Zr3Nb2TiN6 in P3m1 by vdW-DF2 => volume 11.9 Å³/atom
Mg2Cd3Se3Te2 in R3m, No. 160, ε_[0001] = -2.4%, uniaxial by SevenNet-0 (machine-learned potential) => volume 31.0 Å³/atom
Cu2Ag3 in C2/m, No. 12 by DFT-r2SCAN => volume 15.0 Å³/atom
TiPtZn in Cmcm, No. 63 by rMS-RPBEl => volume 15.4 Å³/atom
Zr8Co2CuNi in P422 by DFT-r2SCAN => volume 18.4 Å³/atom
CrMo3Ru2 in R-3m, No. 166, under biaxial strain of +2.4% in the (11-20) plane by AM05 => volume 14.7 Å³/atom
Be2Nb in P6/mmm, No. 191 by DFT-PBEsol => volume 11.4 Å³/atom
Ag2CuAuSb2 in P-4m2 by optB88-vdW => volume 20.6 Å³/atom
HfTi3C2 in Pm by DFT-r2SCAN => volume 14.0 Å³/atom
BaSrPdMg in R3m by optB86b-vdW => volume 36.7 Å³/atom
orthorhombic-II hafnium oxide, under biaxial strain of -1.2% in the (001) plane by r²SCAN+SOC => volume 9.8 Å³/atom [measured: unstrained HfO2 (P21/c): volume 11.53 Å³/atom (diffraction)]
Y4As3Sb in Cmmm, No. 65 by DFT (LDA) => volume 24.3 Å³/atom